SnC3Si (R3m) by LDA => theoretical band gap 0.33 eV
V2IrNiSi2 (R3m) by PBEsol => theoretical band gap 0.00 eV
WPt (P4/mmm) by LAK => theoretical band gap 0.00 eV
CaLaAlO4 (I4mm) by PBE => theoretical band gap 3.09 eV
Co2CuAl (P4/mmm) by revTPSS => theoretical band gap 0.00 eV
TiSiO4 (Cmmm) by GW (G0W0 from PBE) => theoretical band gap 2.71 eV
SnAl2 (Immm), +1.6% biaxial strain parallel to (010), zero out-of-plane strain by PBE+SOC => theoretical band gap 0.00 eV
Ir2Au2Ga3Sn3 (Pm) by r²SCAN => theoretical band gap 0.00 eV
SnBiSbS4 (I-4m2), at 1 GPa by HSE06 => theoretical band gap 0.00 eV
Hf3Zr2S3Se7 (P3m1), -1.5% biaxial strain in the (0001) plane by rVV10 (remark: doubtful: the gap is so narrow that the bands may be crossed or inverted) => theoretical band gap 0.06 eV
Rb4PtPdC4 (P-3m1), -3% biaxial strain in the (0001) plane by PBE0@PBE => theoretical band gap 3.17 eV
H3TeCCl3 (P2_1/c), +2% strain along the [010] axis, no transverse cell relaxation by HSE06@PBE => theoretical band gap 3.98 eV
CuS2 (Pa-3), -3% uniaxial strain along [111] by rSCAN => theoretical band gap 0.00 eV; vs lab value: unstrained CuS2 (Pa-3): band gap = 0 eV (a metal, no gap)
InGaAs2 (Cm), Cm order with 61% unlike pairs by mBJ => theoretical band gap 0.82 eV; vs lab value: Ga0.5In0.5As (alloy, F-43m): band gap = 0.72 eV (polycrystal, 300 K, direct, n = 5e16 to 2.5e18 cm-3, photoconductivity)
CsSn2Cl5 (I4/mcm), +2% biaxial strain in the (001) plane, other dimensions held by PBE => theoretical band gap 3.07 eV
zinc-blende GaN (F-43m), (001)-plane biaxial strain: +1.5% by GW (G0W0 from PBE) => theoretical band gap 2.41 eV; vs lab value: unstrained GaN (sphalerite, F-43m): band gap = 3.27 eV
Al4PAsSb2 (Pm), on the lattice of Ga4PAsSb2 by HSE06+D3(BJ) => theoretical band gap 1.38 eV
Co2NiSi6 (P-3m1), at 8 GPa by LDA => theoretical band gap 0.00 eV
TiNiSi4 (R-3m), +0.5% [11-20] uniaxial strain by r²SCAN => theoretical band gap 0.00 eV
Ge8SSe3Te4 (Pm) by HSE06@PBE => theoretical band gap 0.69 eV
Mg5S4Se (R3m) by PBE => theoretical band gap 2.65 eV
BaSrCuO3 (Imm2), (001)-plane biaxial strain: -1.5% by LDA => theoretical band gap 0.00 eV
MgAl (P2/m), +0.5% [001] uniaxial strain by PBEsol => theoretical band gap 0.00 eV; vs lab value: unstrained MgAl (phase not stated): band gap = 0 eV (metallic, no gap)
HgZnS2 (P3m1), at the lattice parameters of CdZnS2 by LDA => theoretical band gap 0.35 eV
NiAl (Pm-3m), at the lattice parameters of PdAl by PW91 => theoretical band gap 0.00 eV; vs lab value: unstrained NiAl (CsCl structure, Pm-3m): band gap = 0 eV (metallic, no gap)
TiMoTe4, sheet by HSE06 => theoretical band gap 0.00 eV
Li3Bi (P6_3/mmc), +2.4% [11-20] uniaxial strain by HSE06@PBE => theoretical band gap 0.82 eV; vs lab value: unstrained Li3Bi (Fm-3m): band gap = 0.7 eV (thermal gap)
Ga3AlAs4 (P3m1) by GW (G0W0 from PBE) => theoretical band gap 1.41 eV; vs lab value: Ga0.75Al0.25As (alloy, F-43m): band gap = 1.81 eV (film, 300 K, direct, reflectivity)
Ca2LaNbO6 (Pmm2) by LDA => theoretical band gap 2.17 eV
cubic perovskite LaAlO3 by GW (G0W0 from PBE) => theoretical band gap 4.68 eV; vs lab value: LaAlO3 (perovskite): band gap = 5.6 eV (d-state bandgap)
B1 AlN by GW (G0W0 from PBE) => theoretical band gap 6.09 eV; vs lab value: AlN (wurtzite, P63mc): band gap = 6.0 eV (300 K)
Cr2AlNbS6 (R3) by HSE06 => theoretical band gap 0.00 eV